With DFT (PBEsol), we obtain for a (001)-oriented tetragonal TaNbC<sub>2</sub> surface (I4<sub>1</sub>/amd, no. 141) (4.4 Å film) a computed bandgap of 0.00 eV.
With DSH, we obtain for a Bi<sub>Zn</sub> center in orthorhombic ZnSeO<sub>3</sub> (Pnma, no. 62) (1 in 8) a computed largest spacing between adjacent energy levels near the Fermi level of 3.034 eV, a computed occupied-unoccupied gap of 1.945 eV, a cell spin magnetic moment of 1 μB and a largest on-site spin moment of 0.201 μB.
With r2SCAN+rVV10, we obtain for a V<sub>Ru</sub><sup>0</sup> center in orthorhombic RuSbP (Pmn2<sub>1</sub>, no. 31) (24-atom cell, from the pure elements) a defect formation enthalpy ΔH<sub>f</sub> of 3.54 eV.
Calculations on Cl substituting for Se (next to 4 Cr) in MgCr5Se8 (I-4m2) (1 in 16) with DFT (PBEsol) yield a lattice parameter along the a axis of 7.444 angstrom, a unit cell dimension c of 10.55 angstrom, an average distance from the impurity site to the 4 nearest atoms of 2.537 angstrom and a volumetric strain based on volume per atom of 0.246 %.
Calculations on the (100) surface of YIrZn (Cmcm) (4.1 Å film) with HSEsol (remark: doubtful: it includes the strain energy of another functional's geometry) yield a specific surface energy of 1.50 J/m^2.
With HSE06 hybrid DFT, we obtain for CuZnAs (P63mc) (remark: doubtful: it includes the strain energy of another functional's geometry) an enthalpy of formation of -0.16 eV per atom.
Calculations on a (010)-oriented orthorhombic Ag<sub>2</sub>GeTe<sub>3</sub> surface (Cmc2<sub>1</sub>, no. 36) (7.6 Å film) with DFT (PBEsol) yield a computed minimum vertical band gap of 0.692 eV.
Calculations on a V<sub>As</sub><sup>0</sup> center in tetragonal UAsS (P4/nmm, no. 129) (24-atom cell) with DFT (PBEsol) (remark: doubtful) yield a cell spin magnetic moment of 17.57 μB.
Calculations on hexagonal ZnIn<sub>2</sub>S<sub>4</sub> (P6<sub>3</sub>mc, no. 186) with PET-MAD-S 1.6+D3(BJ) (machine-learned potential) yield a mean atomic volume of 22.7 Å³ per atom. As measured, ZnIn2S4 (P63mc) has a volume of 22.63 Å³/atom (diffraction).
Calculations on a (100)-oriented tetragonal Hf<sub>2</sub>PdCu<sub>2</sub> surface (P4/mbm, no. 127) (13.6 Å film) with r2SCAN meta-GGA yield an average distance from each atom to its closest neighbor of 2.561 angstrom, a slab thickness between the outermost nuclei of 12.17 angstrom and a closest atom–atom distance of 2.423 angstrom.
Calculations on a Rh<sub>Si</sub> center in L12 Ni<sub>3</sub>Si (1 in 8) with DFT (PBEsol) yield a substitution energy of 3.09 eV.
With vdW-DF2, we obtain for an In<sub>Pd</sub> center (site 2 of 3) in rhombohedral RhPd<sub>3</sub>Te<sub>6</sub> (R3, no. 146) (1 in 12) (remark: doubtful) a N(E) within ~0.4 eV of E<sub>F</sub> of 0.513 states/eV per atom.
With DFT (PBEsol), we obtain for tetragonal Sr<sub>2</sub>SnO<sub>4</sub> (P4<sub>2</sub>/ncm, no. 138) an enthalpy of formation of -2.48 eV per atom.
Calculations on K2RuF2Cl4 (C2/m) with HSE06 hybrid DFT (remark: doubtful) yield a computed largest spacing between adjacent energy levels near the Fermi level of 2.225 eV.
With HSE06 hybrid DFT, we obtain for zircon-type YVO<sub>4</sub> a computed largest spacing between adjacent energy levels near the Fermi level of 4.450 eV and a computed occupied-unoccupied gap of 4.450 eV. In experiments on it, the band gap is 3.8 eV (zircon, single crystal, optical absorption and reflectance).
With HSE06 hybrid DFT, we obtain for tetragonal Ca<sub>2</sub>Ni<sub>3</sub>GaSi<sub>4</sub> (P-4m2, no. 115) a N(E) within ~0.4 eV of E<sub>F</sub> of 0.294 states/eV per atom.
With SevenNet-0 (machine-learned potential), we obtain for trigonal Pt<sub>2</sub>PdTe<sub>6</sub> (P-31m, no. 162) an enthalpy of formation of -0.41 eV per atom.
With vdW-DF2, we obtain for a (110)-oriented tetragonal Ir<sub>5</sub>InGa<sub>4</sub> surface (P4/mmm, no. 123) (4.2 Å film) (remark: doubtful: it includes the strain energy of another functional's geometry) a specific surface energy of 0.98 J/m^2.
With DFT (PBEsol), we obtain for a V<sub>Co</sub><sup>0</sup> center in orthorhombic CoPt<sub>3</sub>Cu<sub>2</sub> (Pmm2, no. 25) (36-atom cell, from the pure elements) a defect formation enthalpy ΔH<sub>f</sub> of 1.11 eV.
With r2SCAN meta-GGA, we obtain for a V<sub>Ti</sub><sup>0</sup> center (site 2 of 3) in trigonal Ti<sub>2</sub>Se<sub>3</sub> (P-31c, no. 163) (40-atom cell) an average outward breathing displacement of the defect's nearest neighbours of 0.017 angstrom and a largest atomic shift in the host crystal of 0.084 angstrom.
Calculations on a (100)-oriented tetragonal Co<sub>2</sub>PdSi<sub>2</sub> surface (P4/mbm, no. 127) (9.9 Å film) with HSE06 hybrid DFT (remark: doubtful: the cells may be in different spin or electronic states, so their differences needn't come from the stated change) yield a N(E) within ~0.2 eV of E<sub>F</sub> of 0.387 states/eV per atom.
Calculations on monoclinic InGaAlP<sub>3</sub> (Cc, no. 9) with HSE06 hybrid DFT yield an enthalpy of formation of -0.52 eV per atom.
Calculations on a (11-20)-oriented rhombohedral SrPuO<sub>4</sub> surface (R-3m, no. 166) (3.9 Å film) with HSE06 hybrid DFT yield an electron affinity (EA) of 3.03 eV.
With r2SCAN+rVV10, we obtain for monoclinic LaZnC (C2/m, no. 12) a N(E) within ~0.4 eV of E<sub>F</sub> of 0.658 states/eV per atom.
With r2SCAN+rVV10, we obtain for the (10-10) surface of CoSn8 (P-62m) (6.9 Å film) a work function of 4.24 eV.
Calculations on Zr2CoPd3Ge3 (Amm2) with rSCAN yield a N(E) within ~0.4 eV of E<sub>F</sub> of 0.611 states/eV per atom.
With PET-OMat-S (machine-learned potential), we obtain for a Na<sub>Li</sub> center (site 1 of 2) in wurtz-kesterite Li<sub>2</sub>ZnSnSe<sub>4</sub> (1 in 8) a substitution energy of 0.35 eV.
With TM, we obtain for a (100)-oriented monoclinic In<sub>4</sub>S<sub>3</sub>Se<sub>3</sub> surface (C2, no. 5) (19.6 Å film) (remark: doubtful: it includes the strain energy of another functional's geometry) a specific surface energy of 0.43 J/m^2.
Calculations on a V<sub>In</sub><sup>0</sup> center in monoclinic Ta<sub>2</sub>NbIn<sub>2</sub>S<sub>6</sub> (C2, no. 5) (33-atom cell, from the pure elements) with r2SCAN meta-GGA (remark: doubtful: the cells may differ in a second way, such as a distortion that only some of them made, so their differences needn't come from the stated change) yield a defect formation enthalpy ΔH<sub>f</sub> of 0.40 eV.
With SCAN+rVV10, we obtain for monoclinic NbPtAg<sub>4</sub> (P2/m, no. 10) a computed bandgap of 0.00 eV.
Calculations on a film, in (001) orientation, of Ag<sub>4</sub>SnSe<sub>5</sub> (about 8 Å thick) with DFT (PBEsol) yield a lattice parameter along the a axis of 8.697 angstrom, an average distance from each atom to its closest neighbor of 2.650 angstrom and a thickness d from the bottommost to the topmost atom of 5.492 angstrom.
With r2SCAN+D3(BJ)-ATM, we obtain for Ca2MgZn3 (P63/mmc) a N(E) within ~0.4 eV of E<sub>F</sub> of 0.501 states/eV per atom.